Calculated properties

At the WC level, HfRh (Cmcm) (remark: doubtful: it includes the strain energy of another functional's geometry) shows a formation energy of -0.85 eV/atom. In the lab, HfRh (Pm-3m) shows a formation enthalpy of -192 kJ/mol (give or take 0.023).

At the DFT (r2SCAN) level, Al8P5Sb3 (Pm) (+2.25% biaxial strain in the (010) plane, other dimensions held) shows a theoretical band gap of 0.75 eV.

According to hybrid DFT (HSE06), Ge2As2Te5 (P-3m1) (-2.25% uniaxial strain along [11-20], other dimensions held) (remark: doubtful) has a theoretical band gap of 0.36 eV.

At the hybrid DFT (HSE06) level, V4GaGeC2 (P-6m2) shows a lowest optical phonon at the zone centre (negative if imaginary) of 110.1 cm⁻¹.

According to hybrid DFT (HSE06), HgPbS2 (P-4m2) (at 1 GPa) has a change in volume of -2.038 %.

According to rVV10, TeAsCl (P3m1) (remark: without LO-TO splitting) has a highest zone-center phonon of 228 cm-1.

According to DFT (r2SCAN), Sc4ZrHg (P4/mmm) has a density of states within about 0.4 eV of the Fermi level of 1.324 states/eV per atom and a highest zone-centre vibration of the computed cell of 219.4 cm⁻¹.

At the r2SCAN+SOC level, Sr3Ga2SnPb (Imm2) shows a formation energy of -0.69 eV/atom.

According to mBEEF, CdY2Ag (P4/mmm) (-2.4% biaxial strain in the (001) plane) has a theoretical band gap of 0.00 eV.

According to DFT (PBEsol), LiBeP (P4/nmm) (-0.75% uniaxial strain along [001]) has a lattice constant a of 3.585 Å, a lattice constant c of 5.907 Å, a density of 2.053 g/cm³, a mean distance to the nearest neighbour of 2.321 Å, a shortest distance from P to its first shell of neighbours of 2.215 Å and a longest distance from P to its first shell of neighbours of 2.215 Å. As measured, unstrained LiBeP (anti-PbFCl type, P4/nmm) has a = 3.617, c = 6.032 Å and a density of 1.98 g/cm³.

At the PET-MAD-S 1.6+D3(BJ) (machine-learned potential) level, NaYSeTe (R3m) shows an elastic constant C44 of 23.98 GPa, a Poisson's ratio (Hill average) of 0.225, a longitudinal speed of sound in a polycrystal of 3.829 km/s, a transverse speed of sound in a polycrystal of 2.281 km/s and an elastic Debye temperature of 248.6 K.

At the DFT (r2SCAN) level, M-YTaO4 (C2/c) (remark: without LO-TO splitting) shows a highest zone-center phonon of 820 cm-1. In the lab, it shows a highest zone-centre phonon of 825 cm⁻¹ (powder, Raman at room temperature).